Simulation summary

[r2SCAN] infinite-layer LaNiO2, biaxially strained by -0.8% in the (001) plane (remark: doubtful): volume per atom = 13 Å3/atom
[GFN1-xTB (tight binding)] Pb4SnTe5 in No. 166, biaxially strained by -2% in the (0001) plane: volume per atom = 29 Å3/atom
[HISS+SOC] Zr2CO in No. 166, -1% [0001] uniaxial strain: volume per atom = 12 Å3/atom
[HISS] NbMo4Pt2Rh in P-4m2: volume per atom = 15 Å3/atom
[PBEsol] Sr2ZnSeO6 in Fm-3m: volume per atom = 11 Å3/atom
[PBEsol] SnGe3S2Se2 in No. 160, biaxially strained by -1% in the (0001) plane: volume per atom = 22 Å3/atom
[PBEsol] MgLu2SiO6 in No. 148: volume per atom = 10 Å3/atom
[PET-MAD-S 1.6 (machine-learned potential)] BaCu2O2 in No. 141, 9 GPa: volume per atom = 15 Å3/atom; vs experiment: BaCu2O2 (I41/amd) at ambient pressure: volume 16.48 Å³/atom (diffraction)
[r2SCAN+D3(BJ)-ATM] Zn4Sn3GeN8 in No. 1: volume per atom = 13 Å3/atom
[Stillinger-Weber (force field)] zinc-blende CdTe in F-43m, +1% uniaxial strain along [001]: volume per atom = 35 Å3/atom; vs experiment: unstrained CdTe (F-43m): volume 34.01 Å³/atom (diffraction)
[HSE06] Ba6NaCd2In3 in No. 71: volume per atom = 40 Å3/atom
[PBEsol] ScNiAl2 in No. 63: volume per atom = 16 Å3/atom
[r2SCAN+rVV10+SOC] Au2PSe4 in No. 121: volume per atom = 24 Å3/atom
[LDA] LiTi2As3 in No. 115: volume per atom = 15 Å3/atom
[r2SCAN] W8NbMo in P-1, -3% biaxial strain in the (001) plane: volume per atom = 16 Å3/atom
[SevenNet-0 (machine-learned potential)] In2Al3As2Sb3 in No. 160: volume per atom = 30 Å3/atom